Calculated properties

* ordered Mg0.5Cd0.25Zn0.25O (space group P3m1): PBE cell length a 3.362 Å, c-axis lattice parameter 10.92 Å, D_calc 4.510 g cm⁻³, average nearest-neighbor distance ⟨d_NN⟩ 2.013 Å, separation of the closest pair of atoms 1.978 Å
* SnSi2 (space group Fddd): PBEsol cell length a 5.780 Å, lattice constant b 5.780 Å, c-axis lattice parameter 17.53 Å, D_calc 3.968 g cm⁻³, average nearest-neighbor distance ⟨d_NN⟩ 2.459 Å, average bond length from Sn to its 4 closest atoms 2.570 Å
* TiWN2 (space group P-6m2), C substituting for N, 25% C: PBEsol cell length a 2.866 Å, c-axis lattice parameter 5.569 Å, doped-site bond distance d_avg, averaged over the 6 nearest neighbours 2.155 Å, lattice volume change on a per-atom basis 1.413 %
* Ti3NbSi8 (space group Amm2), As substituting for Si (next to 2 Nb, 4 Si and 2 Ti), 3.12% As: PBEsol cell length a 7.158 Å, lattice constant b 3.526 Å, c-axis lattice parameter 13.47 Å, doped-site bond distance d_avg, averaged over the 8 nearest neighbours 2.615 Å, lattice volume change on a per-atom basis 0.560 %
* InAlN2 (space group Cm), O substituting for N (site 1 of 4), 12.5% O: PBEsol cell length a 12.16 Å, lattice constant b 3.295 Å, c-axis lattice parameter 5.825 Å, doped-site bond distance d_avg, averaged over the 4 nearest neighbours 2.088 Å, lattice volume change on a per-atom basis 1.034 %
* orthorhombic MnAl6, cobalt-for-manganese substitution, 1-in-4 replacement: PBEsol cell length a 7.452 Å, lattice constant b 6.424 Å, c-axis lattice parameter 8.734 Å, doped-site bond distance d_avg, averaged over the 10 nearest neighbours 2.535 Å, lattice volume change on a per-atom basis -0.575 %
* W2SSe3 (space group P-3m1): rev-vdW-DF2 cell length a 3.268 Å, c-axis lattice parameter 25.85 Å
* YScN2 (space group P3m1), lead-for-yttrium substitution (site 1 of 3), 1-in-9 replacement: LDA cell length a 3.276 Å, c-axis lattice parameter 16.11 Å, doped-site bond distance d_avg, averaged over the 6 nearest neighbours 2.438 Å, lattice volume change on a per-atom basis 0.373 %
* HfZrCN (space group R3m): PBEsol cell length a 3.242 Å, c-axis lattice parameter 15.90 Å, D_calc 10.18 g cm⁻³, average nearest-neighbor distance ⟨d_NN⟩ 2.283 Å, separation of the closest pair of atoms 2.273 Å
* Sn2SeS (space group C2/m): PBEsol cell length a 7.166 Å, lattice constant b 4.136 Å, c-axis lattice parameter 7.145 Å, D_calc 5.798 g cm⁻³, average nearest-neighbor distance ⟨d_NN⟩ 2.901 Å, average bond length from S to its 6 closest atoms 2.881 Å
* ordered GaSe0.5S0.5 (space group P6_3mc), arsenic-for-sulfur substitution, doped at 1 in 8, biaxially strained by -1.5% in the (0001) plane: PBE+D3(BJ) cell length a 3.625 Å, c-axis lattice parameter 15.60 Å, doped-site bond distance d_avg, averaged over the 3 nearest neighbours 2.391 Å, lattice volume change on a per-atom basis -1.589 %
* HfSi2N4 (space group Cc), oxygen-for-nitrogen substitution (site 1 of 4), 12.5% O doping: PBE cell length a 6.286 Å, lattice constant b 9.770 Å, c-axis lattice parameter 5.660 Å, doped-site bond distance d_avg, averaged over the 2 nearest neighbours 1.754 Å, lattice volume change on a per-atom basis 1.099 %
* WRh3 (space group P63/mmc): PBE cell length a 5.505 Å, c-axis lattice parameter 4.375 Å, D_calc 14.25 g cm⁻³, average nearest-neighbor distance ⟨d_NN⟩ 2.703 Å, separation of the closest pair of atoms 2.703 Å; vs measured: a = 5.453, c = 4.35 Å (ε', D019 Ni3Sn-type)
* MnP, (001) surface slab, thickness t ≈ 9 Å: PBE cell length a 3.170 Å, lattice constant b 5.200 Å, average nearest-neighbor distance ⟨d_NN⟩ 2.282 Å, thickness d from the bottommost to the topmost atom 8.039 Å
* In6GaSb7 (space group R3m): PBE cell length a 4.652 Å, c-axis lattice parameter 79.76 Å
* ordered In0.75Ga0.25As (space group R3m), lead-for-gallium substitution, 1-in-4 replacement: r²SCAN cell length a 4.292 Å, c-axis lattice parameter 41.81 Å, doped-site bond distance d_avg, averaged over the 4 nearest neighbours 2.781 Å, lattice volume change on a per-atom basis 2.640 %
* ordered In1.5Al0.5O3 (space group R3): LDA cell length a 5.294 Å, c-axis lattice parameter 13.93 Å
* MgZnO2 (space group R-3m), Ga substituting for Zn, 1 in 8: r²SCAN cell length a 3.012 Å, c-axis lattice parameter 29.49 Å, doped-site bond distance d_avg, averaged over the 6 nearest neighbours 2.064 Å, lattice volume change on a per-atom basis 1.552 %
* Ge2N2O (space group Cm): PBEsol cell length a 5.782 Å, lattice constant b 9.342 Å, c-axis lattice parameter 5.126 Å
* Ga6As5Sb (space group R3): PBEsol cell length a 7.004 Å, c-axis lattice parameter 20.00 Å
* In2SSe2, two-dimensional structure: PBEsol cell length a 3.857 Å, lattice constant b 6.855 Å, thickness d from the bottommost to the topmost atom 6.425 Å
* InGa6YN8 (space group P-42m), zinc-for-gallium substitution (site 1 of 3), 1-in-12 replacement: PBE cell length a 4.687 Å, c-axis lattice parameter 9.513 Å, doped-site bond distance d_avg, averaged over the 4 nearest neighbours 2.072 Å, lattice volume change on a per-atom basis 0.336 %
* PtCuAl2 (space group P4/mmm), iridium-for-platinum substitution, 25% Ir doping: PBEsol cell length a 4.109 Å, c-axis lattice parameter 3.216 Å, doped-site bond distance d_avg, averaged over the 12 nearest neighbours 2.688 Å, lattice volume change on a per-atom basis -0.708 %
* W2CoNi (space group Pmmm): PBE cell length a 2.670 Å, lattice constant b 3.733 Å, c-axis lattice parameter 5.329 Å, D_calc 15.18 g cm⁻³, average nearest-neighbor distance ⟨d_NN⟩ 2.645 Å, separation of the closest pair of atoms 2.637 Å
* NbC (space group I4/mmm), boron-for-carbon substitution, doped at 1 in 16, biaxially strained by +1.6% in the (001) plane: PBEsol cell length a 3.196 Å, c-axis lattice parameter 4.431 Å, doped-site bond distance d_avg, averaged over the 6 nearest neighbours 2.269 Å, lattice volume change on a per-atom basis 0.152 %
* C14 Laves phase BaMg2: LDA cell length a 6.452 Å, c-axis lattice parameter 10.28 Å, D_calc 3.331 g cm⁻³, average nearest-neighbor distance ⟨d_NN⟩ 3.323 Å, separation of the closest pair of atoms 3.141 Å; vs measured: a = 6.65, c = 10.68 Å (C14)
* TiPtGe2 (space group Pmn21): PBEsol cell length a 3.692 Å, lattice constant b 5.608 Å, c-axis lattice parameter 6.261 Å, D_calc 9.945 g cm⁻³, average nearest-neighbor distance ⟨d_NN⟩ 2.559 Å, separation of the closest pair of atoms 2.555 Å
* CuPt-ordered InP0.5As0.5 (space group R3m), ruthenium-for-indium substitution (next to 3 As and 1 P), 1-in-14 replacement: r²SCAN cell length a 4.219 Å, c-axis lattice parameter 20.71 Å, doped-site bond distance d_avg, averaged over the 4 nearest neighbours 2.343 Å, lattice volume change on a per-atom basis -1.691 %
* ZnSiN2 (space group R3m), aluminum-for-silicon substitution, 1-in-7 replacement: PBEsol cell length a 3.059 Å, c-axis lattice parameter 15.54 Å, avg. dopant–NN distance 1.795 Å, lattice volume change on a per-atom basis 0.334 %
* InGaN2 (space group P3m1): LDA cell length a 3.324 Å, c-axis lattice parameter 16.38 Å
* orthorhombic PtSi (space group Pnma): PBE cell length a 5.661 Å, lattice constant b 3.624 Å, c-axis lattice parameter 5.996 Å, D_calc 12.05 g cm⁻³, average nearest-neighbor distance ⟨d_NN⟩ 2.439 Å, separation of the closest pair of atoms 2.439 Å; vs measured: a = 5.595, b = 3.603, c = 5.932 Å (diffraction, on the paper's own axes), density 12.4 g/cm³ (MnP type)
* rock-salt ScN (space group Fm-3m): PBE cell length a 4.511 Å, D_calc 4.266 g cm⁻³, average nearest-neighbor distance ⟨d_NN⟩ 2.256 Å, average bond length from Sc to its 6 closest atoms 2.256 Å; vs measured: a = 4.502 Å (rocksalt), density 4.21 g/cm³ (cubic, theoretical (fully dense) density)